Calculated properties

Mg$_{4}$GeSiO$_{8}$ in P3m1, No. 156, -1.6% uniaxial deformation along [0001]; r²SCAN; mean strain normal to the load axis 0.417 %
RbNaCrO$_{3}$ in Cmcm, No. 63; r²SCAN; max. atomic spin moment m$_{s}$ 2.030 μ_B
MnCl$_{2}$ in C2/m, No. 12; LDA; volume per atom 20.6 Å³ per atom
GeSb$_{2}$SeTe$_{3}$ in Imm2, No. 44; GGA-PBE; ΔH$_{f}$ -0.05 eV/atom
LiPd in R-3m; SevenNet-l3i5 (machine-learned potential); Voigt–Reuss–Hill shear modulus 28.80 GPa; Young's modulus (Voigt–Reuss–Hill average) 77.15 GPa; E − E(P$\bar{6}$m2) -0.63 meV atom⁻¹; ν (Hill average) 0.339; polycrystalline longitudinal sound velocity 4.229 km/s; polycrystalline transverse sound velocity 2.086 km/s
B-V$_{2}$O$_{5}$; r²SCAN; calculated band gap 1.54 eV [expt.: V2O5 (Pmmn): band gap = 2.24 eV (single crystal, semiconducting state)]
W2AuAl5 in P4/mmm, +1.5% biaxial strain in the (001) plane; GGA-PBE; unit-cell parameter a 3.953 Å; c lattice constant 8.219 Å; density 9.044 g cm⁻³; avg. NN distance r$_{NN}$ 2.795 Å; minimum first-shell distance around Au 2.795 Å; longest Au–neighbour distance in the first coordination sphere 2.822 Å
NbZr$_{2}$O$_{6}$ in I4/mmm, No. 139; revPBE; near-Fermi-level density of states (DOS, window half-width ≈ 0.2 eV) 0.514 states/eV per atom
BaPbF$_{2}$I$_{2}$ in R$\bar{3}$m, No. 166; GGA-PBE; hole effective mass (harmonic mean over directions) 2.583 m_0
CdSnO$_{3}$ in C2/m, No. 12; MACE-MPA-0 (machine-learned potential) (remark: without LO-TO splitting); highest Γ-point phonon frequency 623 1/cm
BiAsTe in P3m1, No. 156; optB88-vdW; calculated band gap 0.00 eV
wurtzite CdSe, +0.8% (0001) biaxial strain; GGA-PBEsol; volume per atom 28.5 Å³ per atom [expt.: unstrained CdSe (P63mc): volume = 28.05 Å³/atom (diffraction)]